DFT results

Compound	Space group	Theory	Result	observed
TaMoCo6	P4/mmm	r2SCAN	calculated density 11.45 g/cm3; mean nearest-neighbour distance 2.504 Å; cell parameter a 3.576 Å; length of lattice vector c 7.153 Å; average Mo-site bond length (12 nearest neighbors) 2.507 Å	-
BaMgAsF	P4/nmm, #129	r2SCAN	calculated density 4.569 g/cm3; mean nearest-neighbour distance 2.666 Å; cell parameter a 4.398 Å; length of lattice vector c 9.604 Å; average As-site bond length (4 nearest neighbors) 2.682 Å	a = 4.386, c = 9.592 Å (LaOAgS-type (1111) tetragonal, 293 K, powder XRD)
phosphorus mononitride	P1, #1	rev-vdW-DF2	calculated density 1.819 g/cm3; mean nearest-neighbour distance 1.692 Å; cell parameter a 3.303 Å; b lattice parameter 3.306 Å; average P-site bond length (3 nearest neighbors) 2.279 Å	-
BeGeAs$_2$	I$\bar{4}$2d, #122	r2SCAN	calculated density 4.850 g/cm3; mean nearest-neighbour distance 2.303 Å; cell parameter a 5.404 Å; length of lattice vector c 10.86 Å; average Be-site bond length (4 nearest neighbors) 2.259 Å	-
SrMgSSe	R3m, #160	r2SCAN	calculated density 3.889 g/cm3; mean nearest-neighbour distance 2.801 Å; cell parameter a 4.065 Å; length of lattice vector c 19.96 Å; average Mg-site bond length (6 nearest neighbors) 2.753 Å	-
BaAu$_3$	R$\bar{3}$m, #166	r2SCAN	calculated density 11.51 g/cm3; mean nearest-neighbour distance 2.934 Å; cell parameter a 4.740 Å; length of lattice vector c 16.20 Å; mean first-shell distance at the Au site 2.917 Å	-
BeAg2SnTe3Se	P1	HSE06	calculated density 5.798 g/cm3; mean nearest-neighbour distance 2.477 Å; cell parameter a 6.228 Å; b lattice parameter 6.311 Å; length of lattice vector c 7.302 Å; mean nearest-neighbor distance d$_{NN}$(Se) 2.229 Å	-
SiSnGe2O8	Imm2	r2SCAN	calculated density 6.052 g/cm3; mean nearest-neighbour distance 1.843 Å; cell parameter a 6.233 Å; b lattice parameter 6.353 Å; length of lattice vector c 5.821 Å; average Si-site bond length (6 nearest neighbors) 1.818 Å	-